Crystal	Symmetry	System	Method	Remark	Result	observed
Ta4AlC3	P63/mmc, hexagonal	-	MS2	-	single-crystal elastic constant C33 441 GPa; single-crystal elastic constant C44 151 GPa; single-crystal elastic constant C66 171 GPa	-
corundum-type Mg4Ta2O9	-	-	vdW-DF3-opt2	-	volume per atom 10.9 Å³ per atom	volume = 10.82 Å³/atom (diffraction)
perovskite MgNi3C	-	-	vdW-DF-cx	-	compressional wave velocity vp 6.39 km/s; shear sound velocity 3.00 km/s; θD 441 K	Debye temperature = 284 K (calorimetric, T³ term of the low-temperature heat capacity)
orthorhombic lithium gallium selenide	-	at the r2SCAN geometry	LC-ωPBE	-	calculated Eg 7.83 eV	band gap = 3.66 eV (at 80 K, from the optical absorption edge, on a single crystal)
C15 ScIr2	Fd-3m	-	PBE0	-	E_form -0.82 eV atom⁻¹	formation enthalpy = -198.9 kJ/mol (powder, direct synthesis calorimetry)
wittichenite BiCu3S3	-	-	AM05	without LO-TO splitting	ω_max(Γ) 357 cm-1	BiCu3S3 (P212121): highest zone-centre phonon = 331 cm⁻¹ (film, Raman)
MgS	F-43m	-	PBE	-	E_form -1.43 eV atom⁻¹	MgS (Fm-3m): formation enthalpy = -346 kJ/mol (298.15 K)
cubic sodium tungstate	-	-	rev-vdW-DF2	-	E_form -2.28 eV atom⁻¹	formation enthalpy = -369 kcal/mol (298 K)
NaBa4Sb3O12	Im-3m, cubic	-	BLYP	of the electrons alone, at long wavelengths	index of refraction (n) 2.10; birefringence Δn 0.000	-
α-cesium antimony chloride	P321, trigonal	geometry: r2SCAN-rVV10	DD-RSH-CAM with spin-orbit coupling	-	calculated Eg 3.62 eV	optical gap = 2.86 eV (single crystal, 295 K, UV-vis absorption edge)
La5Ge3	P63/mcm, hexagonal	-	r²SCAN	-	E_form -0.81 eV atom⁻¹	-
aluminum arsenide	-	-	optB88-vdW	-	single-crystal elastic constant C33 106 GPa; single-crystal elastic constant C44 53.8 GPa; single-crystal elastic constant C66 53.8 GPa	C44 = 57.2 GPa (zinc blende, 300 K)